Calculated properties

With CHGNet 0.3.0 (machine-learned potential), we obtain for Sc4Al4SO11 [P1] (far pair) a pair association energy (negative favors association) of -0.278 eV. Calculations on In$_5$P$_2$As$_3$ [Cm, monoclinic] with HSE06 yield a calculated widest gap in the density of states around E$_F$ of 0.730 eV and a calculated HOMO-LUMO energy gap ΔE$_{HL}$ of 0.730 eV. When In5P2As3 (alloy, F-43m) is measured, the band gap is 0.79 eV (film, 77 K, photoluminescence). Calculations on the point defect Cl$_{S}$ (site 2 of 2) in a sheet of W$_3$MoS$_4$Te$_4$ (sublattice concentration 1/12) with HSE06 yield a calculated widest gap in the density of states around E$_F$ of 1.433 eV and a calculated HOMO-LUMO energy gap ΔE$_{HL}$ of 0.000 eV. Calculations on BaMg$_5$Pt$_2$ [Immm, orthorhombic] with vdW-DF-C09 yield a DOS within ~0.2 eV of E$_F$ of 0.527 states/eV per atom.